First-principles data

When K2CaBr4 (space group Pbam, orthorhombic) is calculated with r²SCAN, the average volume per atom is 34.7 Å³/atom.
When VCo5 (space group Cmmm, orthorhombic) is calculated with r²SCAN, the average volume per atom is 11.0 Å³/atom.
As measured, CdP2 (Pna21) has a volume of 23.07 Å³/atom (diffraction). When cadmium diphosphide (CdP2) (space group Pna21, orthorhombic) is calculated with r²SCAN, the average volume per atom is 23.4 Å³/atom.
When ordered Ga0.75Al0.25N (space group Pm, monoclinic) is calculated with r²SCAN, the average volume per atom is 11.1 Å³/atom.